Simulation summary

Formula	Symmetry	System	Theory	Remark	Result	measured
KCrS2	R3m	neutral S vacancy (site 2 of 2), 28-atom cell	r2SCAN meta-GGA	-	average outward breathing displacement of the defect's nearest neighbours 0.141 Å; displacement d<sub>max</sub> of the most displaced host atom 0.141 Å	-
Hf<sub>2</sub>FeIr<sub>2</sub>CuGa<sub>2</sub>	P-4m2	neutral Ir-site vacancy (VIr) (site 1 of 2), 32-atom cell, μ<sub>i</sub> = μ<sub>i</sub>(pure element)	PET-OMat-S (machine-learned potential)	-	formation energy E<sub>f</sub> 1.80 eV	-
CdGaSbTe	R3m	Al-for-Ga substitution (AlGa), 1 of 7 replaced	HSE06 hybrid DFT	-	computed largest eigenvalue gap in the neighborhood of the Fermi level 0.733 eV; computed occupied-unoccupied gap 0.733 eV	-
hexagonal-diamond Ge	P6<sub>3</sub>/mmc	Pt substitutional (PtGe), 1 of 36 replaced	PET-MAD-S 1.6 (machine-learned potential)	-	ΔE<sub>sub</sub> 0.44 eV	-
CsVO<sub>3</sub>	Pbcm	(010) surface plane, thickness t = 6.1 Å	HSE06 hybrid DFT	-	electron affinity χ 2.32 eV	-
scheelite-type LuVO4	I41/a	Ca substituting for Lu, 1 in 4	r²SCAN+D3(BJ)	-	total spin moment m<sub>s</sub> of the cell 1 μB; maximum atom-resolved spin moment 0.120 μB	-
W<sub>4</sub>S<sub>4</sub>Te<sub>3</sub>Se	Cm	-	rev-vdW-DF2	-	cell volume per atom 20.9 A^3/atom	-
Na<sub>2</sub>PtS<sub>2</sub>	Immm	(010) surface plane, thickness t = 16.5 Å	HISS+SOC	-	VBM depth below vacuum 5.75 eV	-
InGa<sub>5</sub>N<sub>3</sub>PAs<sub>2</sub>	Cm	-	r2SCAN meta-GGA	-	average distance from In to the nearest atom 2.170 Å; average distance from Ga to the nearest atom 2.062 Å	-
Sr<sub>2</sub>IrO<sub>3</sub>	-	film with its surfaces parallel to the (100) planes, ~7 Å thick, indexed on the ordered crystal's axes, outermost Ir replaced by Cu	HSE06 hybrid DFT	-	electronic density of states near the Fermi level (within about 0.2 eV) 0.152 states/eV per atom	-
Bi<sub>4</sub>SiGeO<sub>10</sub>	Cm	-	HSE06 hybrid DFT	-	computed band gap 3.93 eV	-
PdAuAg<sub>4</sub>	C2/m	(100) surface plane, thickness t = 17.0 Å	HSE06 hybrid DFT	doubtful: it includes the strain energy of another functional's geometry	surface energy per unit area 0.92 J/m^2	-
Al<sub>4</sub>ZrSiO<sub>10</sub>	Amm2	-	DFT (PBEsol)	-	K<sub>0</sub> 193 GPa	-
RuCuAl<sub>2</sub>	Fm-3m	Cd-for-Al substitution (CdAl), 1 of 16 replaced	HSE06 hybrid DFT	-	ΔE<sub>sub</sub> 1.74 eV	-
fergusonite YTaO<sub>4</sub>	C2/c	-	SOGGA11-X	-	computed largest eigenvalue gap in the neighborhood of the Fermi level 7.917 eV; computed occupied-unoccupied gap 7.917 eV	optical gap 5.0 eV (single crystal, absorption edge from Tauc plots of polarized transmittance)
Hf<sub>2</sub>Co<sub>3</sub>Ge	P6<sub>3</sub>/mmc	(10-10) surface plane, thickness t = 4.3 Å	DFT (PBEsol)	-	computed band gap 0.00 eV	-
Sr<sub>3</sub>IrO<sub>6</sub>	P2<sub>1</sub>/c	Y-for-Sr substitution (YSr) (8-fold site), 1 of 12 replaced	r2SCAN meta-GGA	not the ground state	computed largest eigenvalue gap in the neighborhood of the Fermi level 0.391 eV; computed occupied-unoccupied gap 0.000 eV	-
RuCo<sub>2</sub>Al<sub>3</sub>	P4/mmm	neutral Co-site vacancy (VCo), 24-atom host supercell	r2SCAN meta-GGA	-	average outward breathing displacement of the defect's nearest neighbours -0.009 Å; displacement d<sub>max</sub> of the most displaced host atom 0.029 Å	-
MgZn2SeTe2	P3m1	As substituting for Te (next to 3 Mg and 1 Zn), 1 in 18	DFT-LDA	-	ΔE<sub>sub</sub> 1.33 eV	-
In<sub>2</sub>Ga<sub>2</sub>STe<sub>5</sub>	Cm	(010) surface plane, thickness t = 8.3 Å	DFT (PBEsol)	-	electron affinity χ 4.11 eV	-
Zr<sub>4</sub>NbGa<sub>3</sub>	I4/mcm	(101) surface plane, thickness t = 9.4 Å	r2SCAN meta-GGA	-	surface energy per unit area 1.89 J/m^2	-
TaSn<sub>2</sub>	Fddd	(100) surface plane, thickness t = 5.6 Å	r2SCAN meta-GGA	-	surface energy per unit area 1.06 J/m^2	-
RhNiSi<sub>4</sub>	R-3m	(11-20) surface plane, thickness t = 5.8 Å	HSE06 hybrid DFT	-	computed band gap 0.00 eV	-
GeSi<sub>11</sub>	R3	N-for-Ge substitution (NGe), 1 of 4 replaced	HSE12	doubtful: the k-mesh, or the interpolation on it, may be too coarse	computed largest eigenvalue gap in the neighborhood of the Fermi level 0.371 eV; computed occupied-unoccupied gap 0.371 eV; total spin moment m<sub>s</sub> of the cell 1 μB; maximum atom-resolved spin moment 0.064 μB	-
Ge<sub>3</sub>C	R-3m	(11-20) surface plane, thickness t = 9.1 Å	HSE06 hybrid DFT	doubtful: it includes the strain energy of another functional's geometry	surface energy per unit area 0.74 J/m^2	-
PdAg<sub>2</sub>	Pnma	(001) surface plane, thickness t = 9.1 Å	optB88-vdW	doubtful: it includes the strain energy of another functional's geometry	surface energy per unit area 1.20 J/m^2	-
ZrReSe4	-	sheet	r²SCAN+D3(BJ)-ATM	-	electron work function 5.46 eV	-
Y3Ag2Si4	C2/m	neutral Si interstitial, 27-atom cell, from the pure elements	PET-OMAD-S (machine-learned potential)	-	formation energy E<sub>f</sub> 1.28 eV	-
Ag<sub>8</sub>Sn	I4/mmm	-	MS-B86bl	-	ΔH<sub>f</sub> -0.02 eV per atom	-
LiFeSn<sub>2</sub>O<sub>6</sub>	C2/c	-	PET-OMat-S (machine-learned potential)	not the ground state	K<sub>0</sub> 99 GPa	-
MgCd<sub>2</sub>HgTe<sub>4</sub>	P3m1	(11-20) surface plane, thickness t = 9.2 Å	HSE06 hybrid DFT	-	surface energy per unit area 0.20 J/m^2	-
ZrW4Mo5	P4/mmm	(101) surface, 9.3 Å film	DFT (PBEsol)	-	electronic density of states near the Fermi level (within about 0.2 eV) 0.921 states/eV per atom	-